DFT results

## orthorhombic Pb3Se2Te (space group Imm2), with the lattice vectors of Hg3Se2Te
PBEsol results
remark: without LO-TO splitting
highest-frequency Γ mode without LO–TO splitting: 165 cm-1

## r-boron nitride, pressurized to 1 GPa
GAM results
calculated band-gap energy: 4.44 eV
expt.: BN (3-layer polytype, R3m) at ambient pressure: optical gap 5.95 eV (8 K, micro-photoluminescence)

## tetragonal Ca4Cl3FAt4 (space group I-42m)
rVV10 results
ΔEf: -2.22 eV per atom

## tetragonal AgHg2GaS4 (space group I-42m)
HSE06 results
calculated min. direct gap: 1.183 eV

## cubic HfPdAuGa (space group F-43m)
r²SCAN results
ΔEf: -0.57 eV per atom

## monoclinic FrCs2I3Br6 (space group C2/m)
r²SCAN results
ΔEf: -1.27 eV per atom

## hexagonal La2AgCuSi2 (space group P-6m2)
HSEsol+SOC results
mean density of states in a window of roughly ±0.2 eV centred on EF: 0.213 states/eV per atom

## tetragonal SrTiPt2Ga (space group I-4m2), -1.5% isotropic strain within the (001) plane
HISS results
average volume per atom: 19.8 A^3/atom

## triclinic Nb4Mo (space group P-1)
HSE06 results
calculated band-gap energy: 0.00 eV

## tetragonal ScV3Ru4 (space group P4/mmm)
HSEsol results
calculated band-gap energy: 0.00 eV

## AgSbS2 (space group Pnma)
r²SCAN+D3(BJ) results
remark: without LO-TO splitting
highest-frequency Γ mode without LO–TO splitting: 340 cm-1

## tetragonal Hf4CuGa (space group I422)
HSE06 results
average volume per atom: 19.3 A^3/atom